Simulation summary

According to DFT (PBEsol), the (100) surface of TiCrSi2 (space group Imm2, #44) (4.4 Å film) (remark: doubtful) has a WF of 3.81 eV. At the r2SCAN meta-GGA level, the Se(As) defect in Ga4AsBi3 (space group Amm2, #38) (1 in 4) shows an electronic density of states near the Fermi level (within about 0.4 eV) of 0.133 states/eV per atom. According to DFT (PBE), Y2O3 (space group R-3c, #167) has a volume per atom of 14.8 Å³ per atom. In the lab, Y2O3 (Ia-3) shows a volume of 15.07 Å³/atom (298 K, diffraction). According to r2SCAN meta-GGA, In substituting for Pb (site 3 of 3) in ZnPb3O4 (space group P4mm) (16.7% In) has a total spin magnetic moment of the cell of 1 μB and a max. atomic spin moment m_s of 0.296 μB. At the SevenNet-l3i5 (machine-learned potential) level, ordered Al0.5In0.5P0.5As0.5 (space group I2_12_12_1, #24) shows a volume per atom of 25.0 Å³ per atom. According to PBEsol+D3, a nanosheet of β-GaSe (space group P6_3/mmc, #194) (2 layers) has an ionization potential of 5.38 eV. In experiments on GaSe (P-6m2), the ionisation energy is 5.4 eV (ultraviolet photoemission in ultrahigh vacuum). According to DFT (PBEsol), Ba substituting for Cs in CsOs2O6 (space group I41/amd) (1 in 4) (remark: doubtful) has a substitution energy E_sub of -2.22 eV. According to DFT (PBEsol), Al6As3SbP2 (space group Cm) has a D_calc of 3.435 g/cm³, an average distance from each atom to its closest neighbor of 2.424 Å, a unit-cell edge length a of 6.962 Å, a length of lattice vector b of 12.07 Å, a lattice parameter c of 6.957 Å and a lattice angle β of the conventional cell of 109.4 degrees.